Computed values

HSEsol gives C15 LuFe2 (Fd-3m) an energy of formation of 0.06 eV/atom.
revTPSS predicts that calcite CaCO3 (R-3c, #167) has an energy of formation of -2.26 eV/atom. Measurements on CaCO3 (R-3c) find a formation enthalpy of -1206.9 kJ/mol, or -2.5017 eV/atom (calcite).
r²SCAN gives Sr2V3O18Se5 (Pnma, #62) an energy of formation of -1.84 eV/atom.
MACE-MPA-0 (a learned potential that was trained on PBE), at its own relaxed structure and not DFT's predicts that the aluminum antimonide AlSb has an energy of formation of -0.17 eV/atom. In experiments on it, the formation enthalpy is -0.26 eV/atom (zincblende, 300 K).
r²SCAN predicts that Cs3Cu2I5 (Pnma) has an energy of formation of -1.17 eV/atom.
vdW-DF-cx predicts that the calcium copper oxide Ca2CuO3 (Immm, #71) has an energy of formation of -2.33 eV/atom.
DFT-LDA predicts that the lithium vanadium oxide LiV3O8 (P21/m, #11) has an energy of formation of -2.59 eV/atom.
RPBE gives Magnéli phase Ti4O7 an energy of formation of -2.79 eV/atom. Experimentally, it has a formation enthalpy of -3404.5 kJ/mol (single crystal, 298.15 K, 3rd law equilibria).
r²SCAN gives KAsSe2 (Cc) an energy of formation of -0.73 eV/atom.
LAK gives defect chalcopyrite Ga2CdS4 an energy of formation of -0.93 eV/atom.
rev-vdW-DF2 gives Ti4Ni2O (Fd-3m) an energy of formation of -1.14 eV/atom.
rVV10 gives beta-K2SO4-type Tl2SeO4 an energy of formation of -0.88 eV/atom. Experiment gives it a formation enthalpy of -635.8 kJ/mol (298.15 K, solubility measurements).
revPBE gives Mg2Pb intermetallic (Fm-3m, #225) an energy of formation of -0.05 eV/atom. Experimentally, it has a formation enthalpy of -52.72 kJ/mol.
vdW-DF3-opt2 predicts that Pd(IO3)2 (Pbca) has an energy of formation of -0.41 eV/atom.
LAK gives corundum-type V2O3 an energy of formation of -2.73 eV/atom. In experiments on it, the formation enthalpy is -1226 kJ/mol (298 K).
r2SCAN+D3 predicts that chalcopyrite GaLiTe2 (I-42d, #122) has an energy of formation of -0.73 eV/atom.
PET-OMATPES (a learned potential that was trained on r2SCAN), at its own relaxed structure and not DFT's predicts that the zirconium chloride ZrCl3 (P63/mcm, #193) has an energy of formation of -2.05 eV/atom. Experimentally, ZrCl3 (ZrI3 type) has a formation enthalpy of -710 kJ/mol, or -1.84 eV/atom.
revPBE predicts that orthorhombic ZrCaO3 has an energy of formation of -3.13 eV/atom. When it is measured, the formation enthalpy is -1776 kJ/mol (powder, 298.15 K, hydrofluoric acid solution calorimetry).
BLYP predicts that Fe2P-type Pt2Ge has an energy of formation of -0.25 eV/atom.
vdW-DF3-opt2 gives B20 OsSi an energy of formation of -0.33 eV/atom. As measured, it has a formation enthalpy of -0.338 eV/atom (298 K).
r2SCAN+D3 predicts that the gallium tin selenide Ga4SnSe7 (Pc, #7) (remark: D3 may have made this false) has an energy of formation of -0.67 eV/atom.
r2SCAN+D3 gives MnP-type NiSi (Pnma) an energy of formation of -0.51 eV/atom. In the lab, it shows a formation enthalpy of -20.6 kcal/mol (298 K).
vdW-DF-cx gives Ru3Sn7 intermetallic (Im-3m, #229) an energy of formation of -0.21 eV/atom.
vdW-DF2 predicts that NbCsB2O6 (Pmn21, #31) has an energy of formation of -2.81 eV/atom.